DFT results

Crystal; Space group; Case; Theory; Remark; Result; experiment
tetragonal PbTiO3; P4mm; -; DFT (LDA); doubtful: it relaxed to a cell whose proportions differ from the given one's by over 8%; computed lowest direct band-gap energy E_dir 1.916 eV; -
Ti2Pt2GeSi; P-4m2; +2.4% biaxial strain in (001), no Poisson relaxation; hybrid DFT (HSE06); -; computed lowest direct band-gap energy E_dir 1.541 eV; -
KNO3-III; -; biaxially strained by -0.5% in the (10-10) plane; HSE06@PBE; -; computed lowest direct band-gap energy E_dir 5.162 eV; -
In5Ga3As8; R3m; on the lattice of In5Ga3P8; DFT (PBEsol); doubtful: the gap is so narrow that the bands may be crossed or inverted; computed lowest direct band-gap energy E_dir 0.129 eV; -
CaClI; C2/m; +3% uniaxial deformation along [001]; HISS; -; computed lowest direct band-gap energy E_dir 5.793 eV; -
Cd5ZnSSe5; R3; -; r2SCAN0; -; computed lowest direct band-gap energy E_dir 2.773 eV; -
open-framework Si (Si24); -; -1.6% uniaxial deformation along [010]; DD-r2SCANH; -; computed lowest direct band-gap energy E_dir 1.095 eV; unstrained Si (Cmcm): smallest direct gap 1.51 eV (single crystal, optical absorption)
GaTaO4; Cmmm; +3% uniaxial strain along [100], other dimensions held; DD-r2SCANH; -; computed lowest direct band-gap energy E_dir 3.993 eV; -
ordered Ga0.25Al0.75N; P-4m2; +2% biaxial strain in (100), no Poisson relaxation; evGW0@PBEsol; -; computed lowest direct band-gap energy E_dir 4.713 eV; Ga0.25Al0.75N (alloy, P63mc): band gap 5.2 eV (film, doped, 295 K, photoluminescence)
SrThCl6; R-3; [11-20], [0001] shear strain component = +0.75%; DFT (r2SCAN); -; computed lowest direct band-gap energy E_dir 5.208 eV; -
MgSc2HfO6; R-3; -; HSEsol; -; "computed lowest direct band-gap energy E_dir 6.540 eV; directionally averaged hole effective mass (harmonic mean) 2.654 mₑ; G_H 78.78 GPa; polycrystalline Young's modulus (Hill) 196.8 GPa; elastic tensor component C11 373.9 GPa; elastic tensor component C12 125.6 GPa"; -
alpha-WO3; P4/ncc; +3% strain along the [110] axis, no transverse cell relaxation; hybrid DFT (HSE06); doubtful; "computed lowest direct band-gap energy E_dir 1.718 eV; strain energy 15.60 meV atom⁻¹; axial stress under uniaxial loading (tensile positive) 13.19 GPa"; unstrained WO3 (P21/c): smallest direct gap 3.5 eV (direct optical gap, photoelectrochemical)
InAsSSe3; P1; -; GW (G0W0@r2SCAN); -; computed lowest direct band-gap energy E_dir 2.310 eV; -
YAlF6; Fm-3m; biaxially strained by -1.5% in the (001) plane; hybrid DFT (HSE06); -; "computed lowest direct band-gap energy E_dir 9.631 eV; strain energy 6.200 meV atom⁻¹; half-trace of the in-plane stress tensor (compression negative) -4.372 GPa"; -
CsAcF4; P4/mmm; +2% uniaxial deformation along [001]; DFT (r2SCAN); -; computed lowest direct band-gap energy E_dir 6.902 eV; -
RbCuS; Cmcm; -; r2SCANh; -; computed lowest direct band-gap energy E_dir 2.645 eV; -